Calculated properties

wurtzite gallium phosphide by GW (G₀W₀@PBE) → calculated smallest direct gap 2.038 eV [lab value: GaP (P63mc): band gap 2.19 eV (nanostructure, film, 10 K, photoluminescence excitation)]